As measured, C6H8N2O2 (P21/c) has a = 3.997, b = 8.918, c = 8.925 Å (single crystal, 173 K, single-crystal X-ray diffraction, on the paper's own axes). When C6H8N2O2 (#14) is calculated with r2SCAN+D3(BJ) (remark: doubtful), the length of lattice vector a is 3.965 angstrom and the minimum distance from N to its nearest neighbors is 1.286 angstrom.